Within DFT-PBEsol, CdMnSSe [R3m] (remark: not the ground state) is found to have a volume of 19.4 A^3/atom.

Within DFT-PBEsol, ordered Pt3Si1.5Ge0.5 [No. 12] is found to have a volume of 15.2 A^3/atom.

Within PET-OMAD-S (machine-learned potential), the Mg-Cu-Ag compound Mg3Cu3Ag2 [No. 21] is found to have a volume of 15.3 A^3/atom.

Within DFT (r2SCAN), ordered Ge0.5Si0.5O2 [No. 20] is found to have a volume of 14.3 A^3/atom.

Within DFT-PBE, Sr2ZrTiO6 [Fm-3m] is found to have a volume of 13.4 A^3/atom.

Within PBE+D3(BJ), Sn2HfS5Se [No. 8] is found to have a volume of 23.1 A^3/atom.

NaTaO3 (sodium tantalum oxide) [No. 148] was studied in DFT-PBE, where its volume equals 13.3 A^3/atom. Experimentally, NaTaO3 (Pnma) has a volume of 12.54 Å³/atom (diffraction).

Within BLYP, BaTiS3 [Pm-3m] is found to have a volume of 24.0 A^3/atom. In the lab, BaTiS3 (P63/mmc) shows a volume of 22.92 Å³/atom (diffraction).

Within DFT-PBE, Hf5GeN8 [No. 166] is found to have a volume of 13.0 A^3/atom.

Within DFT-PBE, TiNiSi [P4/nmm] is found to have a volume of 13.5 A^3/atom. Experiment gives TiNiSi (Pnma) a volume of 13.19 Å³/atom (diffraction).

ordered Ge0.5Si0.5CrTe3 [No. 146] was studied in MACE-MPA-0+D3(BJ) (machine-learned potential), where its volume equals 26.8 A^3/atom.

Within MACE-MPA-0 (machine-learned potential), KBiO3 (potassium bismuth oxide) [No. 167] is found to have a volume of 15.8 A^3/atom.

Within DFT-PBE, Sn6Ge3PbSi2 [C2] is found to have a volume of 30.8 A^3/atom.

ordered CsCdCl1.5Br1.5 [No. 187] was studied in PET-OMAD-S (machine-learned potential), where its volume equals 31.9 A^3/atom.

Within SevenNet-l3i5 (machine-learned potential), the Pt-Pd-Au compound Pt12PdAu2 [No. 12] is found to have a volume of 16.0 A^3/atom.

1T-PtSe2 [P-3m1] was studied in rev-vdW-DF2, where its volume equals 20.6 A^3/atom. Measurements on PtSe2 (P-3m1) find a volume of 20.18 Å³/atom (diffraction).